First-principles data

Experiment gives LiCl (rock salt, Fm-3m) at ambient pressure a band gap of 9.4 eV (mostly low-temperature values). rock-salt LiCl (Fm-3m) (4 GPa) was studied in HSE03, where its computed bandgap energy equals 8.0 eV.
tetragonal PbTiO₃ (P4mm) ((001) plane strained biaxially by +2.4%) was studied in hybrid DFT (HSE06), where its computed bandgap energy equals 2.9 eV.
Experimentally, unstrained TiAl (P4/mmm) has a band gap of 0 eV (metallic, no gap). TiAl (Pnma) (fixed TiSi cell) was studied in DFT (LDA), where its computed bandgap energy equals 0.0 eV.
Measurements on PdCu (Pm-3m) at ambient pressure find a band gap of 0 eV (metallic, no gap). B2 PdCu (5 GPa) was studied in DFT-PBE, where its computed bandgap energy equals 0.0 eV.
Within hybrid DFT (HSE06), CaCd₂Sb₂ (P-3m1) (remark: doubtful: the step to a band edge, which was taken from another method's bands, may not hold here) is found to have a computed bandgap energy of 0.7 eV.
Within r2SCAN+SOC, B2 RhAl (fixed RhGa cell) is found to have a computed bandgap energy of 0.0 eV.
rock-salt YAs was studied in SCAN, where its computed bandgap energy equals 0.0 eV.
BaHgO₂ (R-3m) was studied in GW (G0W0@PBE), where its computed bandgap energy equals 4.2 eV.
LiPN₂ (I-42d) (15 GPa) was studied in DFT-PBEsol, where its computed bandgap energy equals 3.5 eV.
In experiments on unstrained Ti3Al (P63/mmc), the band gap is 0 eV (metallic, no gap). Within HSE03, Ti3Al (P63/mmc) (on the lattice of Ti3Sn) is found to have a computed bandgap energy of 0.0 eV.
In the lab, LiZnAs (F-43m) shows a band gap of 1.5 eV (direct). Within HSE06@PBE, half-Heusler LiZnAs (F-43m) is found to have a computed bandgap energy of 1.5 eV.
When unstrained LaScO3 (Pnma) is measured, the band gap is 6.0 eV (onset of optical conductivity). LaScO₃ (P-6m2) (fixed LaLuO₃ cell) was studied in HSE03, where its computed bandgap energy equals 2.6 eV.
Within DFT (LDA), Ti₄V₂CN (P-3m1) is found to have a computed bandgap energy of 0.0 eV.
Within rVV10, half-Heusler TiCoSb (F-43m) (+2.4% biaxial strain in the (001) plane, other dimensions held) is found to have a computed bandgap energy of 0.9 eV.
B2NAs (P-4m2) (-1% biaxial strain in the (001) plane) was studied in DFT (LDA), where its computed bandgap energy equals 0.0 eV.
Experiment gives unstrained Mo0.5Ru0.5 (alloy) a band gap of 0 eV (a metal, no gap). Within optB88-vdW, RuMo (P-3m1) (fixed RuIr cell) is found to have a computed bandgap energy of 0.0 eV.